According to PBE0-D3(BJ)/SMD//B3LYP-D4, the aqueous cleavage of the Si-F bond of Si(OSiH3)2(OH)-F (a cluster model of fluorinated SiO2) by water (helped by HF) (3 further explicit waters, etchant at 1 mol/L, associative path) (remark: this method missed its lab check; the change with temperature is unreliable) has a log10(k_Eyring/s⁻¹) per bond at 80 °C with 1 mol/L etchant of -0.5.
According to optB88-vdW//rev-vdW-DF2, the reaction N2H4* → 2 NH2* on Ru(0001) precovered with 2.5 acac per nm² (1.59 nm² cell, acac: acetylacetonate) (remark: the same calculation in rev-vdW-DF2 missed its lab check on clean surfaces' barriers) has an ETS − EIS, with the adsorbed reactant as initial state of 0.63 eV and an activation barrier for the back reaction starting from separately adsorbed products of 1.67 eV.
At the r²SCAN+rVV10 level, polar orthorhombic (Pca21) ZrO2 ((001) film at +2% biaxial strain, single domain, axis 1 the long one and 3 along the polarization as counted from fluorite) (remark: not checked against measurements) shows an elastic tensor component C44 of 83 GPa, an elastic tensor component C55 of 71 GPa and an elastic tensor component C66 of 102 GPa.
According to PBEsol + Kubo-Greenwood, a random distribution of Si on the Co sublattice of Co (P6_3/mmc) (6.2 per 100 lattice sites, begun with parallel moments, atoms at rest, averaged over directions, two spin channels in parallel) (remark: not checked against measurements; spin mixing could raise it) has a ρ_res of 23.7 micro-ohm cm and a residual resistivity per unit defect concentration of 3.8 μΩ cm per % of sites.
At the PW6B95-D3(BJ)//ωB97X-D3(BJ) level, the reactant complex of the gas-phase protolysis Al(N(CH3)2)3 + CH3OH → Al(N(CH3)2)2(CH3O) + HN(CH3)2 (singlet) (remark: not checked against measurements) shows an enthalpy relative to the separated reactants at 298 K of -65.9 kJ mol⁻¹.
At the HISS level, Cr on Hf's site in monoclinic HfO2 (P21/c) (net spin 2 μB at charge +2 and 1 μB at charge +1) (remark: the same atoms are lower as another defect; the host also self-traps holes; such barriers missed their lab check, and real ones can be far lower) shows a classical hole capture barrier at charge +1 from the configuration coordinate diagram of 0.05 eV and a non-radiative hole-capture barrier by Marcus theory, starting from charge state +1 of 0.03 eV.
According to r²SCAN-D4//ωB97X-D3(BJ), the gas-phase dissociative electron attachment e⁻ + MoMeCl → MoMe + Cl⁻ (remark: not checked against measurements) has a minimum energy thermochemically required for the reaction at 0 K of 0.48 eV.
According to r2SCAN meta-GGA, an In atom (bonded to 6 O; to 5 O without the defect; 3.34 Å from the defect) at an O vacancy holding one H (charge +1; as H on metal; the missing O was bonded to 3 In and 1 Ga; nearest metals Ga at 1.8 Å, In at 2.3 Å, In at 2.4 Å, Ga at 3.2 Å and In at 3.3 Å) in amorphous In-Ga-O with In:Ga = 1:1 (remark: not checked against measurements; a learned potential made the glass; without the cell's charged background, about 0.2 eV higher per unit of positive charge; with the core hole its sign may differ) has an initial-state In 1s core-level binding energy shift relative to the In average in the defect-free film of 0.49 eV and an initial-state chemical shift of the In 1s XPS binding energy from the same atom's defect-free value of 0.40 eV.
According to RPBE + Boltzmann transport, rocksalt NbC (Fm-3m) (remark: the same calculation in r2SCAN missed its lab check; the mean free path is too short for Boltzmann transport to be reliable) has an EMFP at 295 K (ρλ product / phonon-limited resistivity) of 3.22 nm and a current-weighted average mean free path of electrons at 295 K of 3.36 nm.
According to r²SCAN-D4//ωB97X-D3(BJ), the electron-induced dipolar dissociation of gaseous SiHF2I into I⁻ and SiHF2⁺ (remark: not checked against measurements) has a minimum energy thermochemically required for the reaction at 0 K of 8.81 eV.
At the harmonic transition-state theory on optB88-vdW//rev-vdW-DF2 level, scission of surface-bound CCCC into surface-bound CCC and a carbon adatom on the Si termination of NbSi2(10-12) (remark: the same calculation in rev-vdW-DF2 missed its lab check on barriers; the surface itself rearranges) shows a log10 of the rate constant of the forward reaction in s⁻¹ at 200 °C of -1.8, a log10 of the rate constant of the forward reaction in s⁻¹ at 300 °C of 0.9 and a log10 of the rate constant of the forward reaction in s⁻¹ at 400 °C of 2.8.
At the HSE06-D3(BJ)//r²SCAN+rVV10 level, the etch step (*N)2Si(OH)2 + H2O(g) → (*N)Si(OH)3 + *NH (H2O breaking the Si-N back bond, with a neighbouring group of the surface as the proton's relay; once the site has reacted with 1 H2O; the site also has a dative bond to *NH2) on β-Si3N4(0001) with surface group densities of 6.0 nm⁻² for NH2 and 6.0 nm⁻² for NH (1.50 nm² cell) (remark: other bonds change too) shows a calculated electronic band gap of the product-adsorbed thin slab, with surface states included of 4.30 eV.
According to RPBE//r²SCAN+rVV10, the reaction pyrrole → C4H4N* + H* (by C-H scission) on bare copper(111) (0.88 nm² cell) (remark: r2SCAN+rVV10 missed its lab check on barriers) has an energy barrier with respect to the adsorbed state of 1.41 eV and an ETS relative to the separated reactants of 1.78 eV.
According to r²SCAN-D4//PBE0-D3(BJ), the gas-phase reaction SbMe2(NHMe) → SbMe2 + NHMe (remark: not checked against measurements) has a bond dissociation energy at 298 K (as an enthalpy) of 224.4 kJ mol⁻¹.
At the rev-vdW-DF2 level, a NiSi2(221) slab (Fm-3m) (outer planes as cut: Ni/Si2/Ni/Si2 at depths of 0.0/0.5/0.9/1.4 Å) (remark: not checked against measurements; in this method the crystal is unstable against its neighbouring phases) shows a surface energy (at mid-range chemical potentials) of 1.49 J m-2, a surface energy (Si-poor limit) of 1.49 J m-2 and a surface energy (Si-rich limit) of 1.48 J m-2.
According to CCSD(T)//ωB97X-D3(BJ), the electron-induced dipolar dissociation of gaseous WO2Cl into Cl⁻ and WO2⁺ (remark: not checked against measurements; some of this molecule's thresholds have a large triples correction) has a minimum energy thermochemically required for the reaction at 0 K of 9.92 eV.
At the r²SCAN ΔSCF level, the H–O complex (H_i–O_i) in alpha-Al2O3 (charge -1, atom: Al with 7 O at 1.87 to 2.26 Å, 1.9 Å from the defect) (remark: such values missed their lab check, which had only other elements) shows a binding-energy shift of the Al 2p photoemission peak from its position in the defect-free material of -0.32 eV, an initial-state term of ΔEB(Al 2p) (defective minus perfect crystal) of -0.26 eV and a final-state contribution to the Al 2p core-level shift relative to the perfect crystal of -0.06 eV.
According to r2SCAN meta-GGA, La migration by the interstitial mechanism in bixbyite In2O3 (Ia-3) (path: the lowest for long-range travel, charge +3) (remark: not checked against measurements) has a migration barrier of 2.36 eV, a migration volume (positive if pressure raises the barrier) of 10.2 Å3, a dE_m/dε for in-plane biaxial strain, (001) plane (ε > 0 in tension, min. over orientations) of -194 meV/%, a strain derivative of the migration barrier for biaxial strain in the (001) plane (tensile positive), maximum over orientations of 1 meV/%, a lower limit over orientations of the slope of hopping barrier versus tensile strain, uniaxial loading along [110] of -109 meV/% and a largest (most positive) strain coefficient of the migration energy among orientations, under uniaxial tension along [110] of 70 meV/%.
According to r²SCAN-D4//PBE0-D3(BJ), the gas-phase reaction Ir(EtCp)(cod) + H2O → Ir(OH)(cod) + EtCpH (cod: 1,5-cyclooctadiene) (remark: not checked against measurements; the saddle lies below the separated products; the barrier from the reactants' complex may be much higher) has an enthalpy of activation, ΔH‡, at T = 298 K for a single step, with separated reactants as the zero of enthalpy of 86.6 kJ mol⁻¹.
At the HSE06 hybrid DFT level, Li on Ga's site in β-Ga2O3 (C2/m) (in its lowest form at each charge) (remark: not checked against measurements) shows a relaxation volume in charge state 0 of 2.8 Å3.
At the transition-state theory on r²SCAN+rVV10 level, tetrakis(dimethylamido)molybdenum adsorbed on a full inhibitor layer of (dimethylamino)trimethylsilane (bound by SiMe3(NMe2) + H* → SiC3H9* + C2H7N; 2.8 per nm²), less one molecule per cell, on amorphous SiO2 surface with an OH density of 4.1 nm⁻² (1.45 nm² cell, gas at 10 Pa) (remark: not checked against measurements; one patch of a glass that a learned potential made; the slab has a lower form; with estimated vibrations) shows a log10(equilibrium coverage) of the molecularly adsorbed species at 250 °C, as a fraction of sites and with reactions neglected of -8.8.
According to PBE0-D3(BJ)//ωB97X-D3(BJ), the gas-phase dissociative electron attachment e⁻ + Sn(OH)(dmamp) → Sn(dmamp) + OH⁻ (dmamp: 1-dimethylamino-2-methyl-2-propoxo) (remark: not checked against measurements) has a minimum energy thermochemically required for the reaction at 0 K of 2.43 eV.
According to scalar-relativistic MP2, an isolated N⁰–Ba⁰ atom pair (lowest electronic state found, relative to the separate atoms) (remark: not checked against measurements) has a pair potential V(r) at r = 1.2 Å of 22.45 eV, a pair potential V(r) at r = 1.3 Å of 12.23 eV, a pair potential V(r) at r = 1.4 Å of 6.075 eV, a pair potential V(r) at r = 1.5 Å of 2.385 eV, a pair potential V(r) at r = 1.6 Å of 0.198 eV and a pair potential V(r) at r = 1.8 Å of -1.814 eV.
According to r2SCAN meta-GGA, Rh2SrP2 (I4/mmm) has a lattice constant a of 3.928 Å and a length of lattice vector c of 11.965 Å. Experiment gives Rh2SrP2 (I4/mmm) a = 3.937, c = 11.715 Å (single crystal, 297.9 K, single-crystal X-ray diffraction).